Calculated properties

Task: estimate the LDA result for a 2D sheet of 1T-hafnium(IV) selenide (space group P-3m1, trigonal) (1-layer).
Answer: ionisation energy 5.67 eV

Task: estimate the revPBE result for a (010) slab of Ge1 Sn1 Te2 (space group Cm, monoclinic) (slab thickness = 6.4 Å).
Answer: theoretical bandgap energy 0.73 eV

Task: estimate the LDA result for a (11-20) slab of Mg4 S1 Se3 (space group R3m, rhombohedral) (slab thickness = 6.2 Å).
Answer: mean nearest-neighbor separation 2.449 angstrom, extent of the slab's atomic coordinates along the surface normal 4.449 angstrom and separation of the closest pair of atoms 2.345 angstrom

Task: estimate the PBE result for Rb3Ag2AuC6N6 (space group P-1).
Answer: average distance between Ag and its 2 nearest neighbours 2.037 angstrom

Q: What does r2SCAN give for a (11-20) slab of Ag2 In1 (space group R3m, rhombohedral) (slab thickness = 9.1 Å)?
A: The work function Φ is 4.11 eV.

Measurements on HfGeO4 (I41/a) find a volume of 10.34 Å³/atom (diffraction).
Q: What does PBE give for HfGeO4 (hafnium germanate) (space group Ima2, orthorhombic)?
A: The average volume per atom is 27.1 A^3/atom.

Task: estimate the PBEsol result for Fe3 In1 O6 (space group R3, rhombohedral).
Answer: a-axis length 5.118 angstrom and c 13.80 angstrom

Task: estimate the PBE result for Ge1 Mo1 Si5 W2 (space group Cm, monoclinic) (remark: doubtful).
Answer: density of electronic states g(E) within roughly 0.2 eV on either side of the Fermi level 0.103 states/eV per atom

Task: estimate the PBE result for C1 Hf1 N1 Nb1 (space group R3m, rhombohedral) (at a (0001) biaxial strain of +1.5%).
Answer: density of electronic states g(E) within roughly 0.4 eV on either side of the Fermi level 0.327 states/eV per atom

Q: What does r²SCAN+rVV10 give for a neutral Mg vacancy in MgIn2 (space group C2/m) (27-atom cell)?
A: The density of electronic states g(E) within roughly 0.4 eV on either side of the Fermi level is 0.409 states/eV per atom.

Task: estimate the LDA result for SnGeO4 (space group Cmmm).
Answer: polycrystalline shear modulus in the Voigt-Reuss-Hill approximation 113.9 GPa and polycrystalline Young's modulus (Hill) 291.1 GPa

Task: estimate the PBE+D3(BJ) result for a (010) slab of Al2 Ge1 O7 Si1 (space group Cm, monoclinic) (slab thickness = 11.8 Å).
Answer: conduction band minimum below the vacuum level 4.16 eV

Task: estimate the PBE+D3 result for a sheet of SnHgSe2 (space group Cm) (1 layer).
Answer: hole effective mass (harmonic mean over directions) 0.831 m_0

Task: estimate the PBE result for Br1 Cl1 Li2 (space group P4/mmm, tetragonal).
Answer: calculated density 2.818 g/cm³, mean nearest-neighbor separation 2.664 angstrom, average distance between Cl and its 6 nearest neighbours 2.670 angstrom and average distance between Br and its 6 nearest neighbours 2.670 angstrom

Q: What does PBE0@PBE give for a 2D sheet of As2Te3 (arsenic(III) telluride) (space group C2/m, monoclinic) (3-layer-thick film)?
A: The conduction band minimum below the vacuum level is 3.89 eV.

Task: estimate the PBE result for selenium-site tellurium in sulvanite-type copper vanadium selenide (on 1 of 16 sublattice sites) (remark: doubtful: it includes the strain energy of another functional's geometry).
Answer: energy of substitution 0.49 eV

Task: estimate the r2SCAN result for a (001) film of TaC (about 11 Å thick, with Hf for the outermost Ta).
Answer: work function Φ 3.01 eV

Task: estimate the PET-MAD-S 1.6 (machine-learned potential) result for a (11-20) slab of Al1 C1 Mo1 Ti1 (space group P-3m1, trigonal) (slab thickness = 7.6 Å).
Answer: surface formation energy 2.59 J/m²

Q: What does LDA give for oxygen-site chlorine (next to 1 Nb and 1 Ti) in Ba2 Nb1 O6 Ti1 (space group P4/mmm, tetragonal) (16.7% Cl-doped)?
A: The density of electronic states g(E) within roughly 0.4 eV on either side of the Fermi level is 0.339 states/eV per atom.

Task: estimate the PBEsol result for a (010) slab of Al3 Cu1 Pt1 Ti1 (space group Amm2, orthorhombic) (slab thickness = 7.4 Å).
Answer: work function Φ 4.19 eV

Task: estimate the HSE06@PBE result for a (0001)-oriented film of Si3N4 (trisilicon tetranitride) (roughly 7 Å in thickness, outermost N sites occupied by P).
Answer: theoretical bandgap energy 2.81 eV

Task: estimate the HSE06@PBE result for Pt1 S2 Se2 Sn1 (space group Pm, monoclinic).
Answer: theoretical bandgap energy 1.22 eV

In the lab, NiSi (Pnma) shows a volume of 12.15 Å³/atom (diffraction).
Q: What does r2SCAN give for NiSi (nickel monosilicide) (space group Pmmn, orthorhombic)?
A: The average volume per atom is 11.3 A^3/atom.

Task: estimate the PW91 result for a (111) slab of AuCu3-type lanthanum tristannide (slab thickness = 5.5 Å) (remark: doubtful: it includes the strain energy of another functional's geometry).
Answer: surface formation energy 0.48 J/m²

Task: estimate the r2SCAN result for a (100) slab of costibite cobalt sulfoantimonide (space group Pmn21, orthorhombic) (slab thickness = 3.6 Å) (remark: doubtful: it includes the strain energy of another functional's geometry).
Answer: surface formation energy 0.85 J/m²

Q: What does PBE give for a (010) slab of Ge2 Mo1 Si2 W1 (space group Cmmm, orthorhombic) (slab thickness = 12.1 Å)?
A: The surface formation energy is 1.67 J/m².

Task: estimate the r2SCAN result for C4 Mo3 W1 (space group Imm2, orthorhombic) (remark: doubtful: it includes the strain energy of another functional's geometry).
Answer: E_f -0.22 eV atom⁻¹

Task: estimate the PBE+rVV10L result for a 2D sheet of Bi2 Sb2 Se3 Te3 (space group Pm, monoclinic) (1-layer) (remark: doubtful).
Answer: conduction band minimum below the vacuum level 4.38 eV

Q: What does r2SCAN give for C1 S1 Tl2 V1 (space group P-6m2, hexagonal)?
A: The net magnetic moment μ is 0.21 μ_B/atom.

Task: estimate the PBE result for a (100) slab of Ni1 Pd1 Si2 (space group Pmn21, orthorhombic) (slab thickness = 6.8 Å).
Answer: density of electronic states g(E) within roughly 0.2 eV on either side of the Fermi level 0.443 states/eV per atom

Q: What does PBE give for a (11-20) slab of 2H-carborundum (space group P63mc, hexagonal) (slab thickness 10.8 Å, H-passivated)?
A: The ionisation energy is 5.06 eV.

Q: What does PET-OMAD-S (machine-learned potential) give for a neutral zirconium-on-strontium antisite defect in Ba1 Nb1 O6 Sr1 Zr1 (space group F-43m, cubic) (40-atom supercell, referenced to the pure elements)?
A: The defect formation enthalpy ΔHf is 5.74 eV.